MoNi5Pt6, (001)-oriented slab, about 11 Å thick ({110} on the underlying tetragonal axes); PBEsol; total magnetic moment per atom: 0.21 μ_B/atom
TiTaNbMo6 in P312; SevenNet-0 (machine-learned potential); formation energy from the elements: -0.22 eV/atom
F6FrOs in R-3; PBEsol; Hill-averaged shear modulus G_H: 5.18 GPa; aggregate Young's modulus Y (VRH): 12.88 GPa; c11: 17.03 GPa; c12: 3.04 GPa; c13: 3.05 GPa; c33: 23.98 GPa
(100) BaGa surface in I4/mmm, 14.6 Å film; rVV10+SOC; work function φ: 3.44 eV
(110) AlTi3Zn surface in Cmcm, 7.6 Å film; MS-PBEl; N(E) within ~0.2 eV of E_F: 1.100 states/eV per atom
wurtzite-stannite Cu2GeHgS4; PET-OMAD-S+D3(BJ) (machine-learned potential); cell volume per atom: 18.8 Å³/atom [measured: Cu2GeHgS4 (I-42m): volume = 19.84 Å³/atom (diffraction)]
MoCuAl2 in Cmmm; r²SCAN-L; N(E) within ~0.4 eV of E_F: 0.394 states/eV per atom
MgRh2Ni in I-4m2; PBEsol; cell volume per atom: 13.2 Å³/atom
TeZn in F-43m, Zn-site Pt, 1 in 16; CAM-B3LYP (remark: doubtful); net spin magnetic moment per cell: 2 μB; max. atomic spin moment m_s: 0.745 μB
(11-20) Pb2STe surface in R3m, 12.8 Å film; r2SCAN; specific surface energy: 0.27 J m-2
Al3Fe2Si in Fd-3m, Al-site Tl, 1 in 12; HSE06; N(E) within ~0.4 eV of E_F: 0.299 states/eV per atom
Sr2FeNbO6 in Fm-3m; r2SCAN (remark: not the ground state); max. atomic spin moment m_s: 4.064 μB